First-principles data

## alpha-tungstic oxide (space group P4/nmm), W-site Nb, -1% biaxial strain in the (001) plane, 1/8 doping
PBEsol results
theoretical widest gap near the Fermi level: 0.852 eV
theoretical gap between filled and empty levels: 0.000 eV
experiment: WO3 (P21/c): band gap = 2.8 eV (n-type)

## TiAsI (space group P3m1), sheet, 2 layers
r²SCAN results
remark: doubtful
electron affinity: 5.60 eV

## InGaN2 (space group P3m1), neutral Ga-on-In antisite, 36-atom cell, from the pure elements
PET-OMat-S (machine-learned potential) results
formation energy: -1.24 eV

## t-hafnium dioxide(1 0 0) surface, slab thickness = 5.4 Å
MACE-MPA-0 (machine-learned potential) results
surface energy: 1.63 J/m²

## Sn2CuAu(0 1 0) surface (space group Pnnm), slab thickness = 10.9 Å
PBE+D3 results
surface energy: 0.95 J/m²

## L12 AuPd3
EAM (force field) results
bulk modulus: 182 GPa

## AlCoRuTa (space group P4mm), Ru-site Ni, on 1 of 8 sublattice sites
PET-OMat-S (machine-learned potential) results
substitution energy: 0.86 eV

## Al3CuCoIr (space group P4mm), neutral Cu vacancy, 24-atom supercell, elemental reference states
LAK results
remark: doubtful: it includes the strain energy of another functional's geometry
formation energy: 0.57 eV

## scheelite-type hafnium germanate(0 0 1) surface, slab thickness = 10.6 Å
r²SCAN results
ionization potential: 7.88 eV

## germanium(IV) sulfide (space group P4_2/nmc), two-dimensional (2D) nanosheet, 1 ML
HSE06@PBE results
theoretical smallest direct gap: 2.796 eV

## Bi4S3Te3 (space group C2/m), two-dimensional (2D) nanosheet, 1 ML
PBE+D3(BJ) results
theoretical smallest direct gap: 1.304 eV
experiment: bulk Bi2Te1.5S1.5 (alloy, R-3m): band gap = 0.2 eV (ARPES at 10-80 K)

## MnCuIn4 (space group I422)
PBEsol results
remark: not the ground state
density of states within about 0.4 eV of the Fermi level: 0.595 states/eV per atom
spin polarisation near the Fermi level: -18.98 %
largest spin moment on one atom: 2.583 μB

## GeAsSe, neutral As vacancy in a sheet, 24-atom supercell, elemental reference states
PBEsol results
formation energy: 1.55 eV

## CuPt-ordered AlInP2(11-20) surface (space group R3m), slab thickness = 16.2 Å
PET-MAD-S 1.6+D3(BJ) (machine-learned potential) results
surface energy: 0.94 J/m²

## fcc platinum
LDA results
longitudinal speed of sound in a polycrystal: 4.276 km/s
transverse speed of sound in a polycrystal: 1.758 km/s
elastic Debye temperature: 241.7 K
experiment: longitudinal speed of sound = 3.96 km/s (polycrystal, 293 K), transverse speed of sound = 1730 m/s (293 K), Debye temperature = 240 K (calorimetric, low-temperature limit)

## SnSSe, sheet
RPBE+D3 results
remark: doubtful
electron affinity: 4.95 eV